HSE06@PBE predicts that a (10$\bar{1}$0) surface slab of InN (about 12 Å thick, with Al for the outermost In) has a computed minimum direct energy gap of 1.127 eV.
r2SCAN predicts that ordered Cd$_{0.2}$Zn$_{0.8}$Se(11$\bar{2}$0) (R3m) (6.2 Å film) has a computed minimum direct energy gap of 2.197 eV. Experimentally, Cd0.2Zn0.8Se (alloy, zincblende, F-43m) has a band gap of 2.37 eV (film, 300 K, spectroscopic ellipsometry).
HSE06@PBE gives β-Ga$_2$O$_3$ a computed minimum direct energy gap of 3.700 eV. When it is measured, the smallest direct gap is 4.9 eV (β, ARPES).
PBE0 predicts that In$_2$CS(11$\bar{2}$0) (R3m) (7.7 Å film) has a computed minimum direct energy gap of 1.881 eV.
PBEsol predicts that AlBNAs(010) (Cm) (5.3 Å film) has a computed minimum direct energy gap of 1.346 eV.
PBEsol gives a (11-20) film of Y2ScAlO6 (about 8 Å thick, with S for the outermost O) a computed minimum direct energy gap of 3.109 eV.
vdW-DF-cx gives the (010) surface of HfTiO4 (P21212) (10.1 Å film) a computed minimum direct energy gap of 2.873 eV.
PBEsol predicts that Ti$_2$CO$_2$(100) (I$\bar{4}$m2) (8.2 Å film) (remark: doubtful: the gap is so narrow that the bands may be crossed or inverted) has a computed minimum direct energy gap of 0.145 eV.